Simulation summary

crystal & space group & system & theory & remark & calculated band gap [eV] & expt. \\
\hline
CsB$_{3}$O$_{5}$ & P2$_{1}$2$_{1}$2$_{1}$, no. 19 & r2SCAN-optimized structure & HLE17 & - & 7.4 & optical gap 7.42 eV (absorption edge) \\
zinc blende HgSe & F-43m, no. 216 & - & HSE06, corrected for spin-orbit coupling & - & 0.0 & band gap 0.0 eV (zero-gap material) \\
tetragonal scheelite BiVO4 & I41/a & on the r2SCAN structure & DD-r²SCANH with spin-orbit coupling & - & 3.3 & - \\
antifluorite Na$_{2}$S & - & - & AM05 & - & 2.5 & - \\
tetragonal TlSe & - & - & r²SCANh & - & 0.9 & band gap 0.74 eV (298 K) \\
Bi$_{2}$Hg$_{3}$S$_{2}$Cl$_{8}$ & C2/m, no. 12 & at the r2SCAN+rVV10 geometry & HISS & - & 4.5 & band gap 3.26 eV (optical measurement) \\
RbTbSe2 & R-3m & - & revTPSS & 4f levels left out & 2.0 & - \\
CaB$_{4}$O$_{7}$ & P2$_{1}$/c, no. 14 & - & PBE & - & 5.6 & - \\
AsSeI & P2$_{1}$/c, no. 14 & - & revPBE+D3 & - & 1.0 & - \\
K2Te & Fm-3m & on the r2SCAN+rVV10 structure & QSGW with the vertex & - & 4.3 & - \\
orthorhombic Sb2Se3 & Pnma & on the r2SCAN+rVV10 structure & G0W0 from r²SCAN & - & 1.5 & band gap 1.2 eV (orthorhombic, 0 K, approximate) \\
zircon-type LuVO$_{4}$ & - & r2SCAN-optimized structure & PBEsol with ACBN0's U's & - & 3.9 & band gap 3.87 eV (luminescence excitation spectra) \\
β-RuP$_{4}$ & P-1, no. 2 & r2SCAN-optimized structure & G0W0 from r²SCAN & - & 1.6 & band gap 0.64 eV (h, triclinic, powder, 400 to 550 K, thermal gap, twice the resistivity activation energy, resistivity vs temperature) \\
clinopyroxene CaMgSi$_{2}$O$_{6}$ & - & - & vdW-DF-cx & - & 5.2 & - \\
Ba9SrTi10O30 & P4 & - & revPBE & - & 1.9 & - \\
CuFeSe2 & P-42m & on the r2SCAN structure & PBE0 & - & 2.2 & - \\